## orthorhombic In₂Ag₃Zr₃ (space group #25)
DFT (PBEsol) results
theoretical band gap: 0.00 eV

## cubic perovskite TiCaO₃, +2% (001) biaxial strain
GW (G0W0@PBE) results
theoretical band gap: 3.18 eV
measured: unstrained TiCaO3 (Pnma): band gap = 3.3 eV (powder, diffuse reflectance)

## WMo3C4 (space group Pmm2), +2.4% biaxial strain in the (001) plane
r2SCAN meta-GGA results
theoretical band gap: 0.00 eV

## tetragonal Ti₂BiNaO₆ (space group #99)
rSCAN results
theoretical band gap: 2.76 eV
measured: Bi0.5Na0.5TiO3 (rhombohedral perovskite, R3c): band gap = 3.3 eV

## rhombohedral BiTlS₂ (space group #166), pressurized to 2 GPa
HSE06@PBE results
theoretical band gap: 0.70 eV
measured: BiTlS2 (R-3m) at ambient pressure: band gap = 0.4 eV

## hcp Mg (space group P63/mmc), at 1.5 GPa
LDA (VWN) results
theoretical band gap: 0.00 eV
measured: Mg (hex, P63/mmc) at ambient pressure: band gap = 0 eV (a metal, no gap)

## cubic PrN (space group #225)
HSEsol results
theoretical band gap: 0.00 eV
measured: smallest direct gap = 1.03 eV (optical absorption edge)

## B2CS (space group R3m)
r2SCAN meta-GGA results
theoretical band gap: 1.20 eV

## tetragonal Ga₂InAlSb₄ (space group #115)
PBE+D3(BJ) results
theoretical band gap: 0.00 eV

## monoclinic NiPt₇Ge₄Si₄ (space group #6)
SCAN results
theoretical band gap: 0.00 eV

## trigonal W₂ReO₉ (space group #164), ε = -3% along [112̄0], all other strain components zero
DFT-LDA results
theoretical band gap: 0.00 eV

## rhombohedral AlTiO₃ (space group #161)
DFT-LDA results
theoretical band gap: 0.00 eV

## monoclinic InScSi₂O₇ (space group #15)
AM05 results
theoretical band gap: 3.65 eV

## orthorhombic AlGa₂P₂Sb (space group #44)
HSEsol results
theoretical band gap: 1.39 eV

## WSeTe (space group Pm)
DFT (PBE) results
theoretical band gap: 0.00 eV

## rhombohedral Al₃GaO₆ (space group #146)
HSE06 hybrid DFT results
theoretical band gap: 6.39 eV
measured: Al3GaO6 (alloy, R-3c): band gap = 7.88 eV (film, XPS energy-loss onset)

## orthorhombic SnSiO₄ (space group #65)
DFT-LDA results
theoretical band gap: 2.08 eV

## orthorhombic In₈SeSTe₆ (space group #35)
PBE0 results
theoretical band gap: 1.10 eV

## cubic perovskite SrCsF₃
HSE06@PBE results
theoretical band gap: 8.28 eV

## Li2TaAsO6 (space group R3)
HSE06@PBE results
theoretical band gap: 4.39 eV

## trigonal Sn₄Si₄C₅Ge₃ (space group #156), +2.4% (0001) biaxial strain
rev-vdW-DF2 results
theoretical band gap: 0.00 eV

## RbNaF2 (space group R-3m), on the lattice of CsNaF2
PBE+D3(BJ) results
theoretical band gap: 5.12 eV

## thortveitite-type In₂Ge₂O₇, under uniaxial strain of -0.5% in the [001] direction
HSE06@PBE results
theoretical band gap: 3.78 eV
measured: unstrained In2Ge2O7 (C2/m): band gap = 4.43 eV

## tetragonal TiZrSr₂O₆ (space group #87), under uniaxial strain of -2.25% in the [110] direction
HSE06 hybrid DFT results
theoretical band gap: 4.19 eV

## cubic TiZrBa₂O₆ (space group #225)
GW (G0W0@PBE) results
theoretical band gap: 3.72 eV
measured: TiZrBa2O6 (alloy, Pm-3m): band gap = 3.3 eV (diffuse reflectance)

## Ni3Ag3Al2 (space group Pmm2), +1% biaxial strain in the (001) plane
DFT (PBE) results
theoretical band gap: 0.00 eV

## NbHf3O8 (space group C222)
DFT (PBE) results
theoretical band gap: 0.00 eV

## tetragonal TiZrLaKO₆ (space group #82), (001) in-plane biaxial strain of +3%, no out-of-plane cell relaxation
HSE03 results
theoretical band gap: 3.56 eV

## orthorhombic SiO₂ (space group #46)
PBE+D2 results
theoretical band gap: 5.70 eV
measured: SiO2 (hexagonal, P3121): band gap = 8.9 eV (direct)

## tetragonal TiSnPbSrO₆ (space group #82)
HSE06 hybrid DFT results
theoretical band gap: 4.23 eV

## orthorhombic ZrPb₂GeO₆ (space group #38), -1.2% (100) biaxial strain
revPBE results
theoretical band gap: 1.98 eV

## monoclinic Ge₂BiSbTe₅ (space group #8), +1.6% (001) biaxial strain
DFT (PBEsol) results
remark: doubtful
theoretical band gap: 0.00 eV